Computed values

Within PBEsol, the (110) surface of Cs2KIrH6 in Fm-3m (6.2 Å film) is found to have an ionization potential of 3.1 eV.
Within PBEsol, the (110) surface of BeGeSb2 in I-42d (8.2 Å film) is found to have an ionization potential of 4.6 eV.
Within r2SCAN, a (001)-oriented scheelite-type cesium pertechnetate surface in #88 (13.9 Å film) is found to have an ionization potential of 7.6 eV.
The (11-20) surface of InSbTe2 in R3m (10.7 Å film) was studied in PBEsol, where its ionization potential equals 4.1 eV.
A sheet of WMoSSe3 in P2/m (2 layers) was studied in MS1, where its ionization potential equals 5.5 eV.
A sheet of orthorhombic ordered ZrS1.5Se0.5 in #31 (2 layers) was studied in r2SCAN (remark: doubtful), where its ionization potential equals 6.4 eV. Experiment gives ZrS1.5Se0.5 (alloy, P-3m1) an ionisation energy of 6.74 eV ((001) face, photoemission threshold).
Within rVV10, a (11-20)-oriented surface of rhombohedral KAsF6 (potassium hexafluoroarsenate) in #166 (15.0 Å film) is found to have an ionization potential of 9.6 eV.
a (010)-oriented monoclinic MgPb2SnSe4 surface in #12 (10.4 Å film) was studied in PBEsol, where its ionization potential equals 4.3 eV.
a (0001)-oriented hexagonal Ba3CrN3 surface in #176 (5.4 Å film) was studied in r2SCAN+rVV10, where its ionization potential equals 2.1 eV.
Within PBEsol, a (100)-oriented tetragonal AgZnPS4 surface in #82 (14.2 Å film) is found to have an ionization potential of 6.0 eV.
Within HISS, As substituting for P in a sheet of NaAlP2Se6 (7.14% As) (remark: doubtful: the step to a band edge, which was taken from another method's bands, may not hold here) is found to have an ionization potential of 7.1 eV.
Within HISS, the (110) surface of Na5Cl4Br in C2/m (11.4 Å film) is found to have an ionization potential of 7.8 eV.